DFT results

* Ti3WC4 in R-3m: DFT-r2SCAN volume 10.2 Å³/atom
* BaPd2Al5 in Immm, wavelength: 633, thickness: 10: PBEsol, from the optical spectrum plasma energy of the free electrons 4.79 eV
* SrUO4 in Cmmm: DFT-r2SCAN volume 16.4 Å³/atom
* LiBF4 in P21: DFT-r2SCAN volume 10.4 Å³/atom; vs measured: LiBF4 (P3121): volume 12.67 Å³/atom (200 K, diffraction)
* beta-GaSe in P63/mmc: DFT-r2SCAN electronic permittivity by r2SCAN 6.73; vs measured: electronic permittivity 5.76 (hexagonal, along c)
* BaIn2Te4 in C222: r²SCAN+rVV10 volume 39.5 Å³/atom
* CaScAl4 in R-3m: DFT-PBEsol logarithmic mean energy of the phonons that couple 23.6 meV, product of λ and the phonons' mean square energy 217 meV²
* SrMg2F6 in P-31m: DFT-r2SCAN volume 13.6 Å³/atom
* Ba2HfTe2Se2 in Pbam: r²SCAN+rVV10 density 6.05 g/cm³, energy above competing phases 59 meV/atom, cohesive energy 4.91 eV/atom
* Y4S5 in I4/m: DFT-r2SCAN energy of formation -2.37 eV/atom
* NaAlP2S6 in Fdd2: DFT-r2SCAN electronic permittivity 4.24, lowest optical vibration at Γ 61 cm⁻¹, highest vibration at Γ, with the longitudinal shift 620 cm⁻¹, mean frequency of the polar vibrations 217 cm⁻¹
* Sr3AsP in R-3, gap: own, wavelength: 589, thickness: 500: r²SCAN with independent particles and optB88-vdW's gap electronic permittivity by independent particles 7.65
* ReAsTe in Pmn21: DFT-HSE06 calculated least direct gap 0.26 eV, calculated band gap with spin-orbit coupling 0.00 eV
* CuS in Cm: DFT-r2SCAN energy of formation -0.28 eV/atom; vs measured: CuS (hexagonal, P63/mmc): formation enthalpy -53 kJ/mol
* ThRhSn in P-62m: DFT-r2SCAN resistivity at 300 K of a square wire 8 nm wide in r2SCAN 45.7 μΩ cm
* AlPS4 in I222: r²SCAN+rVV10 volume 24.4 Å³/atom; vs measured: AlPS4 (P222): volume 23.99 Å³/atom (diffraction)